We ran HSE06 on La2NbAsO8 in I-4m2 (-1% biaxial strain in the (100) plane) and found that its computed energy gap is 6.05 eV.
When monoclinic Li2PtO3 in No. 12 (external pressure of 15 GPa) is calculated with r²SCAN, the a-axis length is 5.057 Å, the cell length b is 8.747 Å, the c-axis lattice parameter is 4.840 Å, the mass per unit volume is 8.500 g/cm3, the mean nearest-neighbor separation is 2.008 Å and the shortest center-to-vertex distance in the O coordination polyhedron is 1.999 Å. In experiments on Li2PtO3 (C2/m), a = 5.184 Å (on the paper's own axes).
When Zn2Sn2S3Se in R3m is calculated with PET-OMAD-S (machine-learned potential) (remark: without LO-TO splitting), the ω_max(Γ) is 287 cm⁻¹.
We ran PET-OMAD-S (machine-learned potential) on Hg2Al in P21/m and found that its ΔHf is 0.04 eV per atom.
We ran GGA-PBEsol on tetragonal Ba2ScNaO4 in No. 123 (remark: doubtful) and found that its average high-frequency dielectric constant is 4.847 and its zero-frequency electronic refractive index (directional average) is 2.201.
When anticotunnite Li2S ((100) in-plane biaxial strain of -0.5%) is calculated with r²SCAN, the εs is 13.8.
When cubic SiN2 in No. 205 (under uniaxial strain of +2% in the [111] direction, other dimensions fixed) is calculated with GGA-PBEsol, the computed minimum direct energy gap is 5.479 eV.
When orthorhombic SrCaZnGa in No. 38 is calculated with GGA-PBEsol, the bulk modulus B is 31 GPa.
When trigonal In3Bi2 in No. 164 (cell parameters taken from In3Sb2) is calculated with r²SCAN+SOC, the DOS within ~0.2 eV of EF is 0.469 states/eV per atom.
We ran HSE06 on trigonal SiS2 in No. 154 (external pressure of 3 GPa) (remark: without LO-TO splitting) and found that its ω_max(Γ) is 570 cm⁻¹. Experimentally, SiS2 (bulk chain structure of edge-sharing tetrahedra, Ibam) at ambient pressure has a highest zone-centre phonon of 630 cm⁻¹ (Raman).
We ran r²SCAN+D3(BJ) on trigonal BaCa2SrNb2O9 in No. 164 (remark: doubtful) and found that its hole conductivity effective mass (directional harmonic mean) is 1.957 m_0.
When Cr2InGaO8 in Imm2 (on the lattice of Mo2InGaO8) is calculated with r²SCAN+rVV10, the computed energy gap is 0.00 eV.
When monoclinic PbPtS3Se in No. 12 is calculated with r²SCAN, the wavenumber of the lowest-lying optical phonon at the Brillouin zone centre (negative if imaginary) is 46.00 cm⁻¹, the average lattice thermal conductivity at 300 K is 7.701 W m⁻¹ K⁻¹ and the direction-averaged lattice contribution to the thermal conductivity at 300 K with every element isotopically pure is 7.781 W m⁻¹ K⁻¹.
When α-TeO2 in P41212 (-2% biaxial strain in the (110) plane) is calculated with HSE06, the computed minimum direct energy gap is 4.158 eV. In the lab, unstrained TeO2 (alpha-TeO2 (paratellurite), P41212) shows a smallest direct gap of 3.79 eV (powder, diffuse reflectance spectroscopy).
We ran GGA-PBEsol on tetragonal Ba2TiTaO6 in No. 123 and found that its DOS within ~0.2 eV of EF is 0.217 states/eV per atom, its VRH shear modulus G is 108.6 GPa, its VRH Young's modulus is 271.2 GPa, its c11 is 318.2 GPa, its c12 is 112.1 GPa and its c13 is 102.5 GPa.
When CuO in P42/mmc (on the lattice of AgO) is calculated with MACE-MPA-0 (machine-learned potential), the wavenumber of the lowest-lying optical phonon at the Brillouin zone centre (negative if imaginary) is 108.6 cm⁻¹.